First-principles data

compound  space group  case  method  remark  result  experimental value
SnGaRh2Y  P4/nmm  -  DFT-r2SCAN  -  formation energy -0.79 eV per atom  -
AlRu4Nb2Ti  R-3m  (0001) biaxial strain, ε = -1%  DFT-HSE06  -  computed band gap 0.00 eV  -
K3Na2AuO2Te  P-4m2  +2% biaxial strain in the (001) plane  MACE-MPA-0 (machine-learned potential)  -  volume 28.3 Å³ per atom  -
C14H8Se2  P21/c  pressurized to 1.5 GPa  HSE06+D3  -  computed smallest direct gap 3.128 eV  -
tetragonal zircon VBiO4  I41/amd  +1.5% [001] uniaxial strain  HSEsol  -  computed band gap 3.77 eV  -
ScIn3O6  R-3  same cell size and shape as Y3ScO6  DFT-PBEsol  -  elastic Debye temperature 414.6 K  -
Ga4CaO7  C2/c  +1.6% [100] uniaxial strain  GLLB-SC  -  computed band gap 5.37 eV  -
C7H8N4S  P21  (001) biaxial strain, ε = -2%  r²SCAN+D3(BJ)  -  volume 9.7 Å³ per atom  unstrained C7H8N4S (P21): volume = 10.49 Å³/atom (296 K, diffraction)
CsNa2Sb  Fm-3m  -  PBEsol+D3  -  bulk modulus 20 GPa  -
Ga2CuPd  P4/mmm  -  SevenNet-l3i5 (machine-learned potential)  -  lowest optical phonon at the zone centre (negative if imaginary) 48.97 cm⁻¹  -
WTeO6  P6/mmm  -  DFT-PBEsol  -  volume 14.8 Å³ per atom  -
ZnS  P3m1  -  DFT-HSE06  -  computed smallest direct gap 3.407 eV  ZnS (sphalerite, F-43m): band gap = 3.6 eV (at Γ)
SrTlO3  Pm-3m  -  DFT-r2SCAN  -  Poisson's ratio (Hill average) 0.309; longitudinal speed of sound in a polycrystal 4.994 km/s; transverse speed of sound in a polycrystal 2.626 km/s; elastic Debye temperature 353.4 K  -
V2W2CN3  Cmmm  -  DFT (LDA)  doubtful: it includes the strain energy of another functional's geometry  formation energy -0.83 eV per atom  -
Re8V  I4/mmm  -  r²SCAN+SOC  -  volume 14.6 Å³ per atom  -
Al3Ga3ScN7  Cm  -4.5% strain along the [010] axis, no transverse cell relaxation  DFT-r2SCAN  -  hole mass (harmonic mean over directions) 0.943 m_e; energy relative to the unstrained cell 29.16 meV/atom; uniaxial stress, positive in tension -18.52 GPa  -